Calculated properties

crystal & symmetry & system & functional & remark & result & observed \\
\hline
iridium palladium germanide (IrPdGe) & P4/nmm, #129 & Ni replacing Pd (NiPd), 1 in 8 & PBEsol & - & energy of substitution 0.7 eV & - \\
ordered GaP$_{0.5}$As$_{0.5}$ & P2, #3 & neutral Ga vacancy (VGa) (site 4 of 4), 32-atom cell & LAK & - & theoretical max. energy gap near E$_F$ 1.567 eV; theoretical E$_{gap}$ (HOMO-LUMO) 0.000 eV & undoped GaP0.5As0.5 (alloy, F-43m): band gap 2.0 eV (300 K) \\
CuPt-ordered Ga$_{0.5}$In$_{0.5}$As(11$\bar{2}$0) surface & R3m, #160 & 4.2 Å film & r2SCAN+D3(BJ) & - & ionization energy 5.5 eV & - \\
PbTi3O8 & Cmmm & neutral O vacancy (next to 1 Pb and 2 Ti), 24-atom cell & GFN1-xTB (tight binding) & - & theoretical max. energy gap near E$_F$ 1.686 eV; theoretical E$_{gap}$ (HOMO-LUMO) 1.686 eV & - \\
MgZnO2 & Ima2 & neutral O vacancy (next to 1 Mg and 3 Zn), 32-atom cell, from the pure elements & PBE & doubtful: it includes the strain energy of another functional's geometry & formation enthalpy 4.0 eV & - \\
CoPd5I2 & I4/mmm & sheet, 1 layer & rVV10 & - & magnetic moment 0.5 Bohr magnetons per atom & - \\
Mo2Ta2S7Se & P3m1 & Cl substituting for S (site 7 of 7), 1 in 21 & PBE+D3(BJ) & doubtful & average DOS within approximately ±0.4 eV of the Fermi level 0.302 states/eV per atom & - \\
monoclinic InSe & C2/m, #12 & atomically thin sheet, 3 layers & rev-vdW-DF2 & - & cleaving energy 0.4 J m-2 & - \\